Simulation summary

| formula | space group | system | functional | result | observed |
|---|---|---|---|---|---|
| cubic FeBaO3 | No. 221 | +2.4% uniaxial strain parallel to [111] | DFT (r2SCAN) | magnetic moment per atom 0.80 μB per atom | unstrained FeBaO3 (cubic perovskite, Pm-3m): saturation moment per atom 0.7 μB (powder, in a saturating field, magnetisation) |
| BiBa3O | No. 221 | (111) in-plane biaxial strain of +2% | DFT-PBEsol | volume per atom 31.7 Å3/atom | - |